{"compound": "Ra₃Sr₃Se₂O₄", "space_group": "P1̄", "system": "fixed Ra₃Sr₃S₂O₄ cell", "method": "HSE06+BSE", "refractive index at 589 nm with excitons": 2.306}
{"compound": "LiO", "space_group": "P4₂/mnm", "system": "-0.8% [100] uniaxial strain", "method": "DD-RSH-CAM", "computed smallest direct gap [eV]": 9.402, "experiment": "unstrained LiO (P63/mmc): optical gap 3.0 eV (powder, 295 K, UV/Vis diffuse reflectance)"}
{"compound": "Cd4Zn3S6Se", "space_group": "R3m", "system": "at 1 GPa", "method": "GGA-PBEsol", "remark": "without LO-TO splitting", "top optical phonon [cm⁻¹]": 338}
{"compound": "ScGa₂N₃", "space_group": "Imm2", "system": "fixed ScIn₂N₃ cell", "method": "GGA-PBEsol", "computed smallest direct gap [eV]": 1.543}
{"compound": "Ti5Ir", "space_group": "Cmmm", "method": "SevenNet-l3i5 (machine-learned potential)", "bulk modulus [GPa]": 122}
{"compound": "WNi₂Al₃", "space_group": "P4/mmm", "method": "optB88-vdW", "energy of formation [eV per atom]": -0.4}
{"compound": "PdAuAgIn", "space_group": "Pmmm", "method": "HSE", "density of states within about 0.2 eV of the Fermi level [states/eV per atom]": 0.310, "mean Fermi velocity [10⁵ m/s]": 9.753}
{"compound": "Zr₃CN₂", "space_group": "P6̄2m", "method": "r²SCAN", "resistivity from phonons at 300 K (in the basal plane) [μΩ cm]": 120.6, "resistivity from phonons at 300 K (along c) [μΩ cm]": 48.63, "electron-phonon coupling constant λ": 1.138, "electrons' mean free path at 300 K [nm]": 1.825}
{"compound": "Hf3ZrN", "space_group": "Pm-3m", "method": "TPSS", "density of states within about 0.2 eV of the Fermi level [states/eV per atom]": 0.864}
{"compound": "ScBiO2I2", "space_group": "P4mm", "system": "on the lattice of YBiO2I2", "method": "TASK", "computed smallest direct gap [eV]": 3.128}
{"compound": "AgCdAsO₄", "space_group": "I4̄", "method": "GGA-PBEsol", "mean electron mass [electron masses]": 0.35}
{"compound": "RuLiZn₂", "space_group": "P4/mmm", "method": "r2SCAN+SOC", "volume [Å³ per atom]": 13}